Calculated properties

Compound  Space group  System  Functional  Remark  Result  expt.
AlGaSb2O8  Cm  -  r2SCAN meta-GGA  -  calculated smallest direct gap 2.720 eV  -
Nb2PdTa8  C2/m  -  r2SCAN meta-GGA  -  density of states within about 0.4 eV of the Fermi level 0.917 states/eV per atom  -
Cr5NiTe8  P2/m  -  r2SCAN meta-GGA  -  energy of formation -0.4 eV/atom  -
Sr2TeCl2  R-3m  -  r2SCAN+D3(BJ)  -  energy of formation -2.5 eV/atom  -
Ag2Nb  P6/mmm  -  OFR2  -  volume 17 Å³/atom  -
CuFeRbTe2  I-4m2  -  DFT-LDA  not the ground state  net moment 0.7 μB/atom  -
CuIn3Sb2Se2  P-4m2  -  WC  -  calculated band gap 0.0 eV  -
As2SSe2  R-3m  at 4 GPa  N12-SX  -  calculated band gap 0.6 eV  As2SSe2 (amorphous) at ambient pressure: optical gap = 1.62 eV (298 K, photon energy where absorption coefficient is about 8 cm-1, optical transmission)
MgGeO3 (magnesium metagermanate)  P21/m  at 2 GPa  r2SCAN meta-GGA  -  calculated smallest direct gap 4.219 eV  MgGeO3 (Pbca) at ambient pressure: optical gap = 5.68 eV (polycrystal, 295 K, diffuse reflectance)
Au3Cr  Pm-3m  +2% biaxial strain in the (001) plane  DFT (PBEsol)  -  density of states within about 0.2 eV of the Fermi level 0.460 states/eV per atom; mean Fermi velocity 5.042 10⁵ m/s; spin polarisation near the Fermi level 2.72 %; largest spin moment on one atom 3.686 μB; magnetocrystalline anisotropy (positive for an easy axis) -0.080 meV/atom; magnetocrystalline anisotropy per volume (positive for an easy axis) -0.774 MJ/m³  -
Cs2SrClI3  Immm  -  PET-OMat-S (machine-learned potential)  -  energy of formation -1.9 eV/atom  -
CdCoNi2  P4/mmm  -  DFT-LDA  -  net moment 0.6 μB/atom  -
SiTaZr  I4/mmm  -  GAM  -  density of states within about 0.2 eV of the Fermi level 0.420 states/eV per atom  -
Ba3FeO9Sn2  P-3m1  -  HSE06 hybrid DFT  -  net moment 0.3 μB/atom  -
La8P4SSe2  C2/m  -2.4% uniaxial strain along [010]  SCAN+rVV10  -  density of states within about 0.4 eV of the Fermi level 0.529 states/eV per atom  -
NiPrRhSbSn  P4/nmm  -  DFT (PBEsol)  doubtful: the average over energy may be far from the value at the Fermi level itself, and can even change the other way  density of states within about 0.2 eV of the Fermi level 2.152 states/eV per atom  -
CoNi2Se4  C2/m  -0.5% biaxial strain in the (010) plane  DFT (PBEsol)  -  density of states within about 0.2 eV of the Fermi level 0.634 states/eV per atom; energy relative to the unstrained cell 0.451 meV/atom; mean in-plane stress, positive in tension -0.864 GPa  -
ClCoFeP  Pmm2  -  DFT-LDA  doubtful: it includes the strain energy of another functional's geometry  energy of formation -0.3 eV/atom  -
Ag4Ba2InSn3  P-4m2  -  HSE03  -  volume 27 Å³/atom  -
HfRuSi  P-62m  -  SCAN  doubtful: it includes the strain energy of another functional's geometry  energy of formation -1.0 eV/atom  -
Li3VO4 (trilithium vanadate)  C2/m  on the lattice of Li3NbO4  DFT (PBEsol)  -  bulk modulus 54 GPa  -
ferroselite (iron diselenide)  -  -  r2SCAN meta-GGA  without LO-TO splitting  top optical phonon 318 cm-1  -
CoGeIrSc  F-43m  -  PET-OMat-S (machine-learned potential)  -  lowest optical phonon at the zone centre (negative if imaginary) 145.8 cm⁻¹  -
Ni3Te4  C2/m  on the lattice of Sn3Te4  DFT (PBEsol)  -  density of states within about 0.2 eV of the Fermi level 0.751 states/eV per atom  -